Calculated properties

- hexagonal As4 I1 K1 O6 in #191, +1.5% biaxial strain in the (0001) plane: GGA-PBE a-axis length 5.447 Å, unit cell dimension c 9.508 Å, calculated density 3.818 g/cm3, average distance from each atom to its closest neighbor 2.126 Å, shortest As–neighbor distance in the first coordination shell 1.853 Å, longest As bond length in the first coordination shell 1.853 Å; vs observed: unstrained As4 I1 K1 O6 (P6/mmm): a = 5.281, c = 9.169 Å (diffraction)
- ordered inverse spinel Mg2TiO4, -1.5% biaxial strain in the (001) plane: DFT-LDA a-axis length 5.831 Å, unit cell dimension c 8.452 Å, calculated density 3.709 g/cm3, average distance from each atom to its closest neighbor 1.927 Å, shortest O–neighbor distance in the first coordination shell 1.873 Å, longest O bond length in the first coordination shell 2.072 Å; vs observed: unstrained Mg2TiO4 (P4322): a = 5.975, c = 8.414 Å (powder diffraction); unstrained Mg2TiO4 (tetragonal, P4122): density = 3.52 g/cm³
- monoclinic Ge1 Ni3 Pt1 Si3 in #6, +3% uniaxial strain along [100]: GGA-PBEsol a-axis length 5.389 Å, unit cell dimension b 3.381 Å, unit cell dimension c 5.715 Å, calculated density 8.420 g/cm3, average distance from each atom to its closest neighbor 2.324 Å, shortest Ni–neighbor distance in the first coordination shell 2.244 Å
- tetragonal O2 Zr1 in #137, +1% uniaxial strain along [001]: GGA-PBEsol a-axis length 3.581 Å, unit cell dimension c 5.230 Å, calculated density 6.101 g/cm3, average distance from each atom to its closest neighbor 2.070 Å, shortest Zr–neighbor distance in the first coordination shell 2.070 Å, longest Zr bond length in the first coordination shell 2.070 Å; vs observed: unstrained O2 Zr1 (P42/nmc): a = 3.599, c = 5.159 Å (powder X-ray diffraction); unstrained O2 Zr1 (tetragonal, P42/nmc): density = 6.1 g/cm³ (theoretical density)